Computed values

beta-Y2Si2O7, sheared by +1.12% between the [010] and [100] axes by PBEsol0 => calculated smallest direct gap 7.143 eV
InGaAl2P4 (Pm), +6.75% shear strain between [001] and [100] by PBE+D3 => calculated smallest direct gap 1.402 eV
ordered Mg0.25Zn0.75S (P3m1), +1.5% biaxial (0001) strain at constant perpendicular cell length by GGA-PBE => calculated smallest direct gap 2.248 eV; vs measured: Mg0.25Zn0.75S (alloy, P63mc): band gap = 3.95 eV (film, 300 K, optical transmission)
ordered Sn0.5Ge0.5S0.25Se0.75 (Pm), P = 4 GPa by rev-vdW-DF2 => calculated smallest direct gap 0.720 eV
ZrPCl (P3m1), +1.2% (0001) biaxial strain by HSE => calculated smallest direct gap 2.670 eV
cubic CeO2 by SCAN => calculated smallest direct gap 2.304 eV; vs measured: smallest direct gap = 3.27 eV (cubic fluorite, powder, UV-vis absorption)
LaYAl2O6 (P-3m1) by HSE06@PBE => calculated smallest direct gap 5.287 eV
Sr2ZrPbO6 (I4/m) by GGA-PBEsol => calculated smallest direct gap 2.427 eV
ordered PbS0.25Se0.75 (Imma) by GGA-PBE => calculated smallest direct gap 0.209 eV
ordered Ge0.2Si0.8C (Cm), +1.5% axial strain in the [010] direction by GFN1-xTB (tight binding) => calculated smallest direct gap 2.552 eV
wurtzite GaP (P63mc) by HSE03 => calculated smallest direct gap 2.029 eV; vs measured: GaP (P63mc): band gap = 2.19 eV (nanostructure, film, 10 K, photoluminescence excitation)
Cd2MgS3 (P3m1) by r²SCAN => calculated smallest direct gap 1.973 eV